{"formula": "hcp Cu", "xc": "LDA", "density of states within about 0.2 eV of the Fermi energy [states/eV per atom]": 0.314}
{"formula": "Si2GeSn", "sg": "P3m1", "case": "+0.8% uniaxial strain along [11-20]", "xc": "LDA", "density of states within about 0.2 eV of the Fermi energy [states/eV per atom]": 0.067}
{"formula": "monoclinic TaW₂Mo", "sg": "P2/m, #10", "case": "uniaxial strain ∥ [010]: +2%", "xc": "r2SCAN", "density of states within about 0.2 eV of the Fermi energy [states/eV per atom]": 0.357, "mean Fermi speed [10⁵ m/s]": 7.799, "strain energy [meV atom⁻¹]": 6.149, "σ_uniaxial (tensile > 0) [GPa]": 6.143}
{"formula": "rhombohedral HfAgTeSe", "sg": "R3m, #160", "case": "under 8 GPa pressure", "xc": "revTPSS", "density of states within about 0.2 eV of the Fermi energy [states/eV per atom]": 0.509, "mean Fermi speed [10⁵ m/s]": 4.948}
{"formula": "Pd", "case": "under 5 GPa pressure", "xc": "PBEsol", "density of states within about 0.2 eV of the Fermi energy [states/eV per atom]": 2.070, "mean Fermi speed [10⁵ m/s]": 3.084, "direction-averaged Drude plasma frequency [eV]": 7.649, "directionally averaged resistivity–mean free path product [10⁻¹⁶ Ω m²]": 3.981, "experiment": "Pd (Fm-3m) at ambient pressure: plasma energy 5.46 eV (Drude fit by eye to infrared optical constants)"}
{"formula": "FeRhO4", "case": "sheet", "xc": "PBE", "density of states within about 0.2 eV of the Fermi energy [states/eV per atom]": 0.775, "degree of spin polarisation around EF [%]": -17.35, "maximum site-projected spin moment [Bohr magnetons]": 2.099}
{"formula": "nickeline (NiAs)", "case": "(0001) in-plane biaxial strain of -0.8%", "xc": "PBEsol", "density of states within about 0.2 eV of the Fermi energy [states/eV per atom]": 0.577}
{"formula": "TaNbC2", "sg": "P3m1", "case": "on the lattice of TaNbN2", "xc": "PBE", "density of states within about 0.2 eV of the Fermi energy [states/eV per atom]": 0.676}